DFT results

According to B3LYP, beta-cadmium tellurite (on the r2SCAN structure) has a theoretical minimum direct band gap of 4.34 eV. According to HSE06+D3, pseudo-hollandite TlCr$_5$Se$_8$ (remark: D3 may have made this false) has a theoretical minimum direct band gap of 1.11 eV. According to HSEsol, SmPO4 (space group P21/c) (remark: 4f levels left out) has a theoretical minimum direct band gap of 7.68 eV. According to HSE06, corrected for spin-orbit coupling, monoclinic Ba$_6$BiB$_3$S$_{12}$ (space group P2$_1$/c) has a theoretical minimum direct band gap of 3.13 eV. At the B3LYP level, FeSO4 (space group Pnma) shows a theoretical minimum direct band gap of 3.94 eV. At the mBJ level, paraelectric SbSI (space group Pnma) (on the r2SCAN+rVV10 structure) shows a theoretical minimum direct band gap of 2.13 eV. In experiments on it, the smallest direct gap is 1.88 eV (paraelectric, along c, 298 K, E parallel to c, absorption edge). At the DD-r2SCANH level, orthorhombic cesium erbium zinc telluride (CsErZnTe$_3$) (space group Cmcm) (on the r2SCAN+rVV10 structure) (remark: 4f levels left out) shows a theoretical minimum direct band gap of 2.56 eV. In the lab, it shows a band gap of 2.12 eV (approximate value). At the PBE0 level, cobalt triantimonide skutterudite (on the r2SCAN structure) shows a theoretical minimum direct band gap of 1.34 eV. As measured, it has a band gap of 0.23 eV (skutterudite). According to PBE0, antiferroelectric orthorhombic sodium metaniobate (space group Pbcm) has a theoretical minimum direct band gap of 4.67 eV. Experiment gives it a smallest direct gap of 4.45 eV (295 K, spectroscopic ellipsometry). At the HSE06+D3 level, scheelite-type europium(II) tungstate (remark: D3 may have made this false) shows a theoretical minimum direct band gap of 1.99 eV. At the PBEsol level, triclinic Hg$_7$InS$_6$Cl$_5$ (space group P$\bar{1}$) shows a theoretical minimum direct band gap of 1.57 eV. At the HSE06, corrected for spin-orbit coupling level, scheelite-type sodium metaperiodate shows a theoretical minimum direct band gap of 4.13 eV.